First-principles data

compound, space group, case, theory, volume [Å³ per atom], lab value
tetragonal ordered Si1.5Ge0.5C, I-4m2, -, PET-OMAD-S (machine-learned potential), 13.2, -
monoclinic GeSi2N4, Pm, -3% uniaxial strain along [010], PET-OMAD-S (machine-learned potential), 10.9, -
tetragonal TaScSr2O6, P4/mmm, -, DFT-PBE, 13.7, -
fcc gold, -, -, EAM (force field), 17.9, "volume 16.88 Å³/atom (293 K, diffraction)"
monoclinic FeAu2ScO4, C2/m, +0.5% biaxial strain in the (001) plane, SevenNet-0 (machine-learned potential), 13.7, -
rhombohedral ordered In0.5Al1.5O3, R32, -, DFT-PBEsol, 9.5, -
NbMoCN, R3m, -, DFT-PBE, 10.9, -
rhombohedral SnZrCs4I12, R-3m, +0.75% biaxial strain in the (11-20) plane, DFT-PBE, 48.9, -
B2 AuTi, -, -, DFT-r2SCAN, 17.3, volume 17.23 Å³/atom (diffraction)
CdZnTe2, P-4m2, +0.8% uniaxial strain along [001], PET-MAD-S 1.6 (machine-learned potential), 31.8, -
SnSi6C7, R3m, -, SevenNet-0+D3(BJ) (machine-learned potential), 11.1, -
rhombohedral Cs6OBr4, R-3c, -, MACE-MPA-0+D3(BJ) (machine-learned potential), 42.9, -
rhombohedral Ta4Ag2O11, R-3c, -, DFT-PBEsol, 12.1, -
B3 aluminum phosphide, -, +2% biaxial strain in the (001) plane, GFN1-xTB (tight binding), 21.9, -
Mo2GeSi3, Amm2, -, SevenNet-0 (machine-learned potential), 14.1, -
orthorhombic WNbSi4, Amm2, +2.25% biaxial strain in the (010) plane, PET-OMat-S (machine-learned potential), 14.8, -
Ge8S2Se5Te, Pm, -, rev-vdW-DF2, 23.5, -
CsAuSe, Cmcm, +1.5% biaxial strain in the (001) plane, MACE-MPA-0 (machine-learned potential), 39.9, unstrained CsAuSe (Cmcm): volume 35.34 Å³/atom (diffraction)
Ag3Pt, Pm-3m, -, PET-OMat-S (machine-learned potential), 17.0, -
tetragonal Hf2PbBaO6, P4/mmm, -0.8% biaxial strain in the (001) plane, r2SCAN+SOC, 14.2, -
delta′-LiAl3, Pm-3m, +1.5% uniaxial strain along [111], DFT-r2SCAN, 16.2, -
rhombohedral GaAlSe3, R32, -, DFT-PBEsol, 20.8, -
monoclinic Ge2SiN4, Pm, -2% uniaxial strain along [010], PET-OMAD-S+D3(BJ) (machine-learned potential), 11.4, -
tetragonal ordered Zr0.5Hf0.5N, P4/mmm, -, DFT-r2SCAN, 11.8, -